SevenNet-0 (machine-learned potential) predicts that TlIrCrO6 (P312) has an elastic constant C44 of 11.32 GPa, a Poisson's ratio (Hill average) of 0.395, a longitudinal speed of sound in a polycrystal of 3.635 km/s, a transverse speed of sound in a polycrystal of 1.514 km/s and an elastic Debye temperature of 220.1 K.

rVV10 gives C5H5ClIAs (P21/m) (1 GPa) (remark: doubtful) an electron effective mass of 1.55 electron masses.

PBEsol+DMFT gives MnNiRhTa (I-4m2) (+1.5% [001] uniaxial strain) a calculated band gap of 0.0 eV.

DFT-HSE06 predicts that cubic pyrochlore Ca2O7Ta2 (+1.6% [111] uniaxial strain) has a volume of 13 Å³ per atom. Experimentally, unstrained Ca2O7Ta2 (Fd-3m) has a volume of 12.67 Å³/atom (diffraction).

DFT-r2SCAN gives In3GaAs4 (Amm2) (+4.5% biaxial strain in the (001) plane) an energy relative to the unstrained cell of 33.36 meV/atom and a mean in-plane stress, positive in tension of 4.011 GPa.

DFT-PBEsol gives Cu4GdSc (P21/m) a formation energy of -0.2 eV per atom.

SevenNet-0 (machine-learned potential) predicts that WY2 (I4/mmm) (2 GPa) has a lowest optical phonon at the zone centre (negative if imaginary) of 71.98 cm⁻¹.

DFT-PBEsol predicts that C2Ca (I4/mmm) (2 GPa) has a lowest optical phonon at the zone centre (negative if imaginary) of 252.7 cm⁻¹, a mean electronic relative permittivity of 4.299, a long-wavelength refractive index (mean over directions) of 2.073 and a birefringence (extraordinary less ordinary index) of 0.292. In the lab, C2Ca (I4/mmm) at ambient pressure shows a size of the birefringence of 0.05 (at 589 nm). In the lab, C2Ca (tetragonal, I4/mmm) at ambient pressure shows a refractive index of 1.75 (at 589 nm, single value).

WC gives ScSeTe (P-1) (remark: doubtful: it includes the strain energy of another functional's geometry) a formation energy of -1.1 eV per atom.

PET-OMAD-S (machine-learned potential) gives Ge3Se5Sn3Te (C2/m) a formation energy of -0.3 eV per atom.

r²SCAN+D3(BJ)-ATM predicts that MgZrGa6 (Cm) (remark: doubtful: it includes the strain energy of another functional's geometry) has a formation energy of -0.3 eV per atom.

r²SCAN+rVV10 predicts that YCoGa5 (P4/mmm) has a formation energy of -0.5 eV per atom.

DFT-PBEsol predicts that Sn2V (Fddd) has a density of states within about 0.4 eV of the Fermi level of 0.692 states/eV per atom and an energy relative to the P6422 structure of -194.4 meV/atom.

PBEsol+DMFT gives Ag3CrF7 (Cm) (in the Ag3TiF7 lattice) a largest lasting moment of a d shell in the paramagnet of 2.891 μB and a largest instantaneous moment of a d shell of 3.007 μB.

DFT-HSE06 predicts that Ag2MgMoSe4 (I-4) (remark: not the ground state) has an elastic constant C33 of 57.95 GPa, an elastic constant C44 of 16.59 GPa, a largest spin moment on one atom of 1.493 μB, a Poisson's ratio (Hill average) of 0.378, a longitudinal speed of sound in a polycrystal of 3.590 km/s and a transverse speed of sound in a polycrystal of 1.588 km/s.

DFT (LDA) predicts that CoGaGe (Pnma) (-0.75% biaxial strain in the (001) plane) has a density of states within about 0.4 eV of the Fermi level of 0.600 states/eV per atom.

SevenNet-l3i5 (machine-learned potential) predicts that Rb2PdF3I (Amm2) has a formation energy of -1.9 eV per atom.

PET-OMat-S (machine-learned potential) predicts that NiPdSrZn5 (Imm2) has a volume of 18 Å³ per atom.

DFT-r2SCAN predicts that Li2MnScSe4 (P2/m) has a volume of 20 Å³ per atom.

MVS gives MoPd4W (P4/mmm) (+4.5% [001]/[110] shear strain) a reflectance at 589 nm of 63.91 %, a refractive index at 589 nm of 2.367, an extinction coefficient at 589 nm of 3.860, a refractive index at 193 nm of 0.982 and an extinction coefficient at 193 nm of 2.411.

vdW-DF2 gives C2CoPu (Amm2) ((001) plane strained biaxially by +2.25%) a magnetic moment of 1.2 μB per atom.

TASK predicts that AlAs2N2Sb3 (P3m1) has an electron effective mass of 0.57 electron masses.

LAK gives MgPb3Se4 (I4/mmm) a formation energy of -0.8 eV per atom.

DFT-HSE06 predicts that AlAsGa5N5 (P3m1) (6 GPa) has a density of states within about 0.4 eV of the Fermi level of 0.058 states/eV per atom.